Calculated properties

## Na<sub>2</sub>Cu(CO<sub>3</sub>)(SO<sub>4</sub>) (P2<sub>1</sub>/m)
hybrid DFT (HSE06) results
computed band gap: 3.68 eV

## Tl<sub>2</sub>TeBr<sub>6</sub> (P4/mnc)
r2SCAN+rVV10 results
computed band gap: 2.21 eV
measured: optical gap = 2.06 eV (optical)